Calculated properties

tetragonal BrCl<sub>2</sub>Li<sub>3</sub> (I4/mmm, no. 139) was studied in PBEsol+D3(BJ), where its volume equals 16.6 Å³/atom.
Within optB88-vdW, trigonal PtS<sub>2</sub> (platinum disulfide) (P-3m1, no. 164) (remark: doubtful: it relaxed to a cell whose proportions differ from the given one's by over 8%) is found to have a volume of 19.0 Å³/atom. As measured, it has a volume of 18.26 Å³/atom (diffraction).
Within DFT-PBEsol, Fe2CoNi2 (I4mm) is found to have a volume of 10.7 Å³/atom.
Within MACE-MPA-0 (machine-learned potential), tetragonal AgAl<sub>2</sub>Co (P4mm, no. 99) is found to have a volume of 14.4 Å³/atom.
Within DFT-r2SCAN, tetragonal ClHKNa (I-4m2, no. 119) is found to have a volume of 23.8 Å³/atom.
monoclinic GeN<sub>4</sub>Sn<sub>2</sub> (P2<sub>1</sub>/m, no. 11) was studied in DFT-r2SCAN, where its volume equals 15.2 Å³/atom.
trigonal Al<sub>6</sub>AsP<sub>2</sub>Sb<sub>3</sub> (P31m, no. 157) was studied in DFT-r2SCAN, where its volume equals 25.2 Å³/atom.
monoclinic SSe<sub>5</sub> (C2, no. 5) was studied in MACE-MPA-0+D3(BJ) (machine-learned potential) (remark: doubtful: it relaxed to a cell whose proportions differ from the given one's by over 8%), where its volume equals 28.3 Å³/atom.
C14 Os<sub>2</sub>Zr was studied in PET-OMat-S (machine-learned potential), where its volume equals 17.0 Å³/atom. When it is measured, the volume is 16.57 Å³/atom (diffraction).
trigonal As<sub>2</sub>In<sub>6</sub>PSb<sub>3</sub> (P3m1, no. 156) was studied in DFT-PBE, where its volume equals 32.5 Å³/atom.
wolframite indium tantalate (P2/c, no. 13) was studied in MACE-MPA-0+D3(BJ) (machine-learned potential), where its volume equals 12.3 Å³/atom. In the lab, it shows a volume of 11.98 Å³/atom (diffraction).
BaSrZrSnO6 (I-4) was studied in rigid-ion Morse (force field) (remark: doubtful), where its volume equals 14.2 Å³/atom.
Within DFT (LDA), monoclinic Ge<sub>2</sub>SSe (P2<sub>1</sub>/m, no. 11) is found to have a volume of 20.4 Å³/atom.
cubic Ag<sub>3</sub>La (Fm-3m, no. 225) was studied in PET-OMAD-S (machine-learned potential), where its volume equals 22.2 Å³/atom.
AuCuSb (Pmm2) was studied in DFT-PBEsol, where its volume equals 18.3 Å³/atom.
tetragonal BaGaIn<sub>2</sub>NaP<sub>4</sub> (P-42m, no. 111) was studied in DFT-PBE, where its volume equals 28.6 Å³/atom.
tetragonal CaO<sub>6</sub>SrTiZr (I-4, no. 82) was studied in r²SCAN+D3(BJ), where its volume equals 12.4 Å³/atom.
BaAgAs (P63/mmc) was studied in PET-OMAD-S (machine-learned potential), where its volume equals 26.9 Å³/atom. Measurements on it find a volume of 27.32 Å³/atom (diffraction).
monoclinic Hf<sub>3</sub>N<sub>6</sub>O<sub>2</sub>SZr<sub>3</sub> (Cm, no. 8) was studied in MACE-MPA-0+D3(BJ) (machine-learned potential), where its volume equals 12.6 Å³/atom.
Within PET-MAD-S 1.6 (machine-learned potential), rhombohedral C<sub>2</sub>GeSi (R3m, no. 160) is found to have a volume of 11.5 Å³/atom.
Within PET-OMAD-S+D3(BJ) (machine-learned potential), zincblende cadmium selenide (F-43m, no. 216) is found to have a volume of 27.3 Å³/atom. In the lab, CdSe (P63mc) shows a volume of 28.05 Å³/atom (diffraction).
Within SevenNet-l3i5 (machine-learned potential), orthorhombic Al<sub>4</sub>TaTi (Amm2, no. 38) is found to have a volume of 16.1 Å³/atom.
tetragonal CoNiSi<sub>2</sub> (P4/mmm, no. 123) was studied in SevenNet-0 (machine-learned potential) (remark: doubtful: it relaxed to a cell whose proportions differ from the given one's by over 8%), where its volume equals 11.2 Å³/atom.
Within MACE-MPA-0 (machine-learned potential), Sr2ZrNbO6 (P4/m) is found to have a volume of 14.0 Å³/atom.
Within vdW-DF-cx, tetragonal Ga<sub>3</sub>KNa (I4/mmm, no. 139) is found to have a volume of 26.0 Å³/atom.
Within DFT-PBE, TaNbCN (R3m) is found to have a volume of 11.1 Å³/atom.
ScGaN2 (C2/m) was studied in PET-MAD-S 1.6 (machine-learned potential), where its volume equals 10.4 Å³/atom.
Zr3Ta2C5 (R-3m) was studied in PET-OMAD-S (machine-learned potential), where its volume equals 11.9 Å³/atom.
Within DFT-PBEsol, monoclinic Fe<sub>3</sub>Mn<sub>2</sub> (C2/m, no. 12) is found to have a volume of 10.7 Å³/atom.
Within DFT-PBEsol, monoclinic BrClCs<sub>2</sub>O<sub>6</sub> (Cm, no. 8) is found to have a volume of 19.5 Å³/atom.
Within DFT-r2SCAN, rhombohedral AlInO<sub>3</sub> (R3m, no. 160) is found to have a volume of 10.9 Å³/atom.
Within DFT-r2SCAN, rhombohedral BiLi<sub>2</sub>NbO<sub>6</sub> (R-3, no. 148) is found to have a volume of 11.2 Å³/atom.